formula, space group, system, expt., method, remark, highest phonon wavenumber at q = 0 (without LO–TO splitting) [cm-1]
CuInSe2 (copper indium diselenide), "P3m1, #156", +1% equibiaxial strain in (0001), unstrained CuInSe2 (I-42d): highest zone-centre phonon 212 cm⁻¹ (unpolarised far-infrared reflectivity), PBEsol, without LO-TO splitting, 222
ZnMgCl4, "Cmmm, #65", -, -, SevenNet-l3i5 (machine-learned potential), without LO-TO splitting, 315
WS2 (tungsten disulfide), "P63/mmc, #194", +4.5% uniaxial deformation along [1-100], "unstrained WS2 (P63/mmc): highest zone-centre phonon 438.3 cm⁻¹ (powder, 300 K, infrared reflectance)", PET-OMat-S+D3(BJ) (machine-learned potential), without LO-TO splitting, 429
ZrSnSi2O8, "P3m1, #156", -, -, rigid-ion Morse (force field), without LO-TO splitting, 1165